Computed values

Crystal  Symmetry  System  measured  Theory  Remark  Result
BaCaBiBr  R-3m  -  -  TASK  doubtful  hole mass (harmonic mean over directions) 1.891 m_e
LiSc2BiO6  R3  -2.25% biaxial strain in the (0001) plane, other dimensions held  -  GGA-PBEsol  doubtful  hole mass (harmonic mean over directions) 1.782 m_e
Os2Al3Ga  C2  -  -  WC  -  hole mass (harmonic mean over directions) 0.187 m_e
Hg3Mg5S7Se  P3m1  +2% biaxial strain in the (0001) plane  -  GGA-PBEsol  -  hole mass (harmonic mean over directions) 0.318 m_e; energy relative to the unstrained cell 5.315 meV/atom; mean in-plane stress, positive in tension 1.788 GPa
HfSn4Se10  P-3m1  +1% biaxial strain in the (0001) plane  -  rev-vdW-DF2  -  hole mass (harmonic mean over directions) 0.518 m_e; energy relative to the unstrained cell 1.787 meV/atom; mean in-plane stress, positive in tension 1.103 GPa
InGaZnO4 (IGZO)  R3m  -3% biaxial strain in the (11-20) plane  -  r²SCAN  doubtful  hole mass (harmonic mean over directions) 1.333 m_e
C5H9NSe3S  P1  -  -  rVV10  doubtful: two programs disagree under rVV10  hole mass (harmonic mean over directions) 4.254 m_e
CsOsF6 (cesium hexafluoroosmate(V))  R-3m  -  -  r²SCAN  doubtful  hole mass (harmonic mean over directions) 8.296 m_e
Mg4ZnSeTe4  Cm  +2.25% biaxial strain in the (001) plane, other dimensions held  -  PBEsol+D4  doubtful  hole mass (harmonic mean over directions) 0.374 m_e
alpha-Zn2V2O7  C2/c  at 4.5 GPa  -  GGA-PBEsol  -  hole mass (harmonic mean over directions) 2.504 m_e
BaMg2Si2O7  C2/c  -1% uniaxial strain along [100]  -  r²SCAN  doubtful  hole mass (harmonic mean over directions) 5.552 m_e
Ni2SiO4  Fd-3m  -1.5% uniaxial strain along [111], other dimensions held  -  GGA-PBEsol  doubtful  hole mass (harmonic mean over directions) 1.454 m_e
InAl4P4Sb  R3m  +3% biaxial strain in the (0001) plane  -  SCAN  -  hole mass (harmonic mean over directions) 0.284 m_e
NaAlS2  R-3m  on the lattice of AgAlS2  -  mBJ  -  hole mass (harmonic mean over directions) 0.885 m_e
C4H9NO2Se  P-1  +0.5% uniaxial strain along [010]  -  HSE06+D3(BJ)  doubtful  hole mass (harmonic mean over directions) 2.544 m_e
NaCd2AlTe4  I-42m  -  -  AM05  -  hole mass (harmonic mean over directions) 0.312 m_e
MgSiCl6  R-3  -  -  r²SCAN  doubtful  hole mass (harmonic mean over directions) 1.130 m_e
InCl3 (indium(III) chloride)  -  2D form  -  HSE  doubtful: two programs disagree under PBEsol  hole mass (harmonic mean over directions) 1.399 m_e
Al4PAsBiSb  Pm  -  -  GGA-PBEsol  doubtful: the gap is so narrow that the bands may be inverted  hole mass (harmonic mean over directions) 0.135 m_e
LiSr2AuO4  P4/mmm  +2% biaxial strain in the (001) plane, other dimensions held  -  r²SCAN  -  hole mass (harmonic mean over directions) 1.390 m_e; energy relative to the unstrained cell 9.453 meV/atom; mean in-plane stress, positive in tension 5.444 GPa
2H-tungsten diselenide  -  -  WSe2 (monolayer, P63/mmc): hole mass 0.45 m_e (monolayer, temperature dependence of Shubnikov-de Haas oscillation amplitude)  GFN1-xTB (tight binding)  -  hole mass (harmonic mean over directions) 0.770 m_e
C2H8AtN  C2/m  -  -  N12  doubtful  hole mass (harmonic mean over directions) 1.726 m_e
vacancy-ordered double perovskite cesium hexabromotellurate  -  +0.75% uniaxial strain along [001]  -  r²SCAN  doubtful  hole mass (harmonic mean over directions) 1.671 m_e
Cu2CdGeSeS3  P1  P1 order with 50% unlike pairs  -  r²SCAN  -  hole mass (harmonic mean over directions) 0.298 m_e; energy relative to the Cm order with 67% unlike pairs 18.67 meV/atom